Computed values

DFT (r2SCAN) run on orthorhombic SrBeSi (strontium beryllium silicide) in Pnma finished: calculated band gap = 0.00 eV
HSE06+BSE run on orthorhombic CF4 in Cmc2_1, at a pressure of 3 GPa finished: binding energy of the lowest direct exciton = 3.458 eV, energy of the lowest bright exciton = 9.808 eV, refractive index at 589 nm with excitons = 1.392
DFT-PBEsol run on trigonal BaBi2S6 (barium bismuth sulfide) in P-31m finished: formation energy = -0.33 eV/atom
rVV10 run on monoclinic C12H14N2O2S4 in P2_1/c finished: calculated smallest direct gap = 1.302 eV
PET-OMAD-S (machine-learned potential) run on tetragonal Ba2SrSn2O7 (barium strontium tin oxide) in I4/mmm, at a pressure of 10 GPa finished: volume = 14.0 Å³/atom
revM06 run on rhombohedral RaMoF6 (radium molybdenum fluoride) in R-3m finished: largest spin moment on one atom = 1.763 μB
DFT-PBEsol run on monoclinic Ba2SrIn2As4 (barium strontium indium arsenide) in C2/m, (001) in-plane biaxial strain of +0.8% finished: energy relative to the unstrained cell = 0.811 meV/atom, mean in-plane stress, positive in tension = 0.580 GPa
r2SCAN+D3(BJ) run on orthorhombic CSe2 in Pbcn finished: density = 3.168 g/cm³, mean distance to the nearest neighbour = 1.691 Å, lattice constant a = 6.106 Å, lattice constant b = 7.996 Å, lattice constant c = 7.299 Å, mean distance from the Se site to its first shell of neighbours = 1.691 Å
DFT (LDA) run on orthorhombic CaVSe3 (calcium vanadium selenide) in Pnma finished: density of states within about 0.4 eV of the Fermi level = 0.563 states/eV per atom, spin polarisation near the Fermi level = 83.73 %, largest spin moment on one atom = 1.568 μB
HISS run on cubic intermetallic UAgCu4 in F-43m (remark: not the ground state) finished: magnetic moment = 0.31 μB/atom
vdW-DF2 run on tetragonal Ba2LuRuO6 (barium lutetium ruthenium oxide) in P4/mmm finished: density of states within about 0.2 eV of the Fermi level = 0.408 states/eV per atom, largest spin moment on one atom = 1.634 μB [measured: Ba2LuRuO6 (Fm-3m): ordered moment = 2.43 μB (for Ru, with the magnetic form factor of Zr⁺, at 5 K, by neutron diffraction, on a powder)]
hybrid DFT (HSE06) run on trigonal SrZrWO6 (strontium zirconium tungsten oxide) in P312 finished: calculated smallest direct gap = 5.120 eV
MACE-MPA-0 (machine-learned potential) run on tetragonal CoNi7Si2 (cobalt nickel silicide) in I4/mmm (remark: not the ground state) finished: volume = 11.9 Å³/atom
MACE-MPA-0 (machine-learned potential) run on LaPd6Bi in P4/mmm finished: volume = 18.4 Å³/atom
DFT (r2SCAN) run on trigonal Mo2NbSiC4 in P3m1, P3m1 ordering, 20% unlike pairs finished: density of states within about 0.4 eV of the Fermi level = 0.456 states/eV per atom
DFT-PBEsol run on tetragonal BaPbRuGe2 (barium lead ruthenium germanide) in I4mm finished: formation energy = -0.31 eV/atom